Simulation summary

Within r²SCAN, orthorhombic PtS$_{2}$ (#58) is found to have a calculated density of 7.972 g/cm3, a mean nearest-neighbour distance of 2.392 angstrom, a unit cell dimension a of 5.336 angstrom, a unit-cell parameter b of 5.510 angstrom, a c-axis length of 3.673 angstrom and an average distance from the Pt site to its 6 nearest neighbors of 2.402 angstrom. In the lab, PtS2 (hexagonal, P-3m1) shows a density of 7.85 g/cm³ (298 K).
Within GGA-PBEsol, tetragonal Mn$_{2}$HgS$_{2}$Te (#119) (remark: not the ground state) is found to have a calculated density of 5.525 g/cm3, a mean nearest-neighbour distance of 2.462 angstrom, a unit cell dimension a of 4.123 angstrom and an average distance from the Mn site to its 4 nearest neighbors of 2.534 angstrom.
tetragonal TaRhAl$_{5}$ (#123) was studied in r²SCAN, where its calculated density equals 6.201 g/cm3, its mean nearest-neighbour distance equals 2.578 angstrom, its unit cell dimension a equals 4.132 angstrom, its c-axis length equals 6.569 angstrom and its average distance from the Ta site to its 12 nearest neighbors equals 2.846 angstrom.
Within r²SCAN, monoclinic NaSb (#14) is found to have a calculated density of 4.042 g/cm3, a mean nearest-neighbour distance of 3.046 angstrom, a unit cell dimension a of 6.772 angstrom, a unit-cell parameter b of 6.339 angstrom, a c-axis length of 12.45 angstrom and a lattice parameter β (conventional cell) of 117.1 °. Measurements on it find a density of 4.03 g/cm³ (monoclinic, calculated density) and a = 6.8, b = 6.34, c = 12.48 Å (experimental cell quoted from Crystal Structures 1, on the paper's own axes).
Within GGA-PBEsol, Pt3Zn2Sn (P-3m1) is found to have a calculated density of 15.00 g/cm3, a mean nearest-neighbour distance of 2.635 angstrom, a unit cell dimension a of 4.380 angstrom, a c-axis length of 5.561 angstrom and an average distance from the Pt site to its first coordination shell of 2.873 angstrom.
Within r²SCAN, CuCoSb2O7 (C2) (at 8 GPa) is found to have a calculated density of 6.384 g/cm3, a mean nearest-neighbour distance of 1.914 angstrom and an average distance from the Sb site to its 4 nearest neighbors of 1.951 angstrom.
Within GGA-PBEsol, tetragonal GdCr$_{2}$Ge$_{2}$ (#139) is found to have a calculated density of 7.985 g/cm3, a mean nearest-neighbour distance of 2.575 angstrom, a unit cell dimension a of 3.936 angstrom, a c-axis length of 10.91 angstrom and an average distance from the Gd site to its 16 nearest neighbors of 3.210 angstrom.
cubic Fe$_{8}$Co$_{4}$SnGe$_{3}$ (#215) was studied in r²SCAN, where its calculated density equals 8.833 g/cm3, its mean nearest-neighbour distance equals 2.464 angstrom, its unit cell dimension a equals 5.765 angstrom and its average distance from the Sn site to its 8 nearest neighbors equals 2.561 angstrom.
Within GGA-PBEsol, orthorhombic TaFeIrNi (#47) is found to have a calculated density of 15.57 g/cm3, a mean nearest-neighbour distance of 2.623 angstrom, a unit cell dimension a of 3.693 angstrom, a unit-cell parameter b of 3.726 angstrom, a c-axis length of 3.780 angstrom and an average distance from the Fe site to its 12 nearest neighbors of 2.640 angstrom.
Within GGA-PBEsol, Cu3InS6 (Cmmm) is found to have a calculated density of 4.649 g/cm3, a mean nearest-neighbour distance of 2.320 angstrom, a unit cell dimension a of 8.955 angstrom, a unit-cell parameter b of 10.61 angstrom, a c-axis length of 3.742 angstrom and an average distance from the S site to its first coordination shell of 2.342 angstrom.
BiI2 (C2/m) was studied in rev-vdW-DF2, where its calculated density equals 6.234 g/cm3, its mean nearest-neighbour distance equals 3.108 angstrom, its unit cell dimension a equals 14.90 angstrom, its unit-cell parameter b equals 4.366 angstrom, its c-axis length equals 10.42 angstrom and its lattice parameter β (conventional cell) equals 133.3 °.
Within GGA-PBEsol, Pt2Pd3Ni3 (Pmmm) is found to have a calculated density of 13.90 g/cm3, a mean nearest-neighbour distance of 2.609 angstrom, a unit cell dimension a of 3.793 angstrom, a unit-cell parameter b of 3.794 angstrom, a c-axis length of 7.352 angstrom and an average distance from the Pt site to its 12 nearest neighbors of 2.656 angstrom.
Within HSE, tetragonal CaTiO$_{3}$ (#127) is found to have a calculated density of 4.043 g/cm3, a mean nearest-neighbour distance of 2.041 angstrom, a unit cell dimension a of 5.364 angstrom, a c-axis length of 3.881 angstrom and an average distance from the Ti site to its 6 nearest neighbors of 1.940 angstrom. Measurements on CaTiO3 (perovskite, Pnma) find a density of 4 g/cm³ (approximate).
Within r²SCAN, Al3Cu4 (I4/mmm) is found to have a calculated density of 6.213 g/cm3, a mean nearest-neighbour distance of 2.518 angstrom, a unit cell dimension a of 3.101 angstrom, a c-axis length of 18.63 angstrom and an average distance from the Al site to its first coordination shell of 2.711 angstrom. As measured, Al3Cu4 (ζ) has a density of 5.6 g/cm³.
tetragonal Ru$_{2}$Ni$_{9}$As (#123) was studied in GGA-PBEsol, where its calculated density equals 10.01 g/cm3, its mean nearest-neighbour distance equals 2.503 angstrom, its unit cell dimension a equals 3.539 angstrom, its c-axis length equals 10.66 angstrom and its average distance from the Ru site to its 12 nearest neighbors equals 2.507 angstrom.
monoclinic C$_{2}$H$_{8}$CdN$_{2}$O$_{4}$Te$_{2}$ (#14) (at 8 GPa) was studied in r2SCAN+rVV10, where its calculated density equals 4.055 g/cm3, its mean nearest-neighbour distance equals 1.192 angstrom and its average distance from the Cd site to its 6 nearest neighbors equals 2.308 angstrom.
In5BP5Sb (Pmm2) was studied in r²SCAN, where its calculated density equals 4.886 g/cm3, its mean nearest-neighbour distance equals 2.475 angstrom, its unit cell dimension a equals 4.009 angstrom, its unit-cell parameter b equals 4.089 angstrom, its c-axis length equals 17.86 angstrom and its average distance from the B site to its 4 nearest neighbors equals 2.236 angstrom.
Within r²SCAN, trigonal HfTiSi$_{2}$C$_{4}$ (#156) is found to have a calculated density of 5.537 g/cm3, a mean nearest-neighbour distance of 1.956 angstrom, a unit cell dimension a of 3.263 angstrom, a c-axis length of 10.76 angstrom and an average distance from the Ti site to its 4 nearest neighbors of 2.017 angstrom.
monoclinic Sr$_{2}$MoO$_{5}$ (#5) was studied in HSE, where its calculated density equals 4.181 g/cm3, its mean nearest-neighbour distance equals 1.986 angstrom, its unit cell dimension a equals 10.76 angstrom, its unit-cell parameter b equals 4.705 angstrom, its c-axis length equals 6.595 angstrom and its lattice parameter β (conventional cell) equals 123.4 °.
hexagonal Mo$_{4}$GaC$_{2}$P (#187) was studied in r²SCAN, where its calculated density equals 8.068 g/cm3, its mean nearest-neighbour distance equals 2.253 angstrom, its unit cell dimension a equals 3.154 angstrom, its c-axis length equals 12.15 angstrom and its average distance from the Ga site to its 6 nearest neighbors equals 2.801 angstrom.
tetragonal Ca$_{3}$Sc$_{2}$O$_{7}$ (#139) was studied in r²SCAN, where its calculated density equals 3.263 g/cm3, its mean nearest-neighbour distance equals 2.142 angstrom, its unit cell dimension a equals 4.063 angstrom, its c-axis length equals 19.86 angstrom and its average distance from the Ca site to its first coordination shell equals 2.759 angstrom.
Within GGA-PBEsol, tetragonal MnRhCoAl (#111) is found to have a calculated density of 8.240 g/cm3, a mean nearest-neighbour distance of 2.506 angstrom, a unit cell dimension a of 5.818 angstrom and a c-axis length of 5.806 angstrom.
rhombohedral LiNi$_{4}$Sb$_{2}$ (#166) was studied in GGA-PBEsol, where its calculated density equals 7.501 g/cm3, its mean nearest-neighbour distance equals 2.498 angstrom, its unit cell dimension a equals 4.058 angstrom, its c-axis length equals 22.59 angstrom and its average distance from the Li site to its 14 nearest neighbors equals 3.215 angstrom.
orthorhombic Ni$_{2}$Au$_{2}$Sn$_{3}$ (#38) was studied in GGA-PBEsol, where its calculated density equals 11.04 g/cm3, its mean nearest-neighbour distance equals 2.673 angstrom, its unit cell dimension a equals 3.923 angstrom, its unit-cell parameter b equals 3.973 angstrom, its c-axis length equals 16.74 angstrom and its average distance from the Au site to its first coordination shell equals 2.839 angstrom.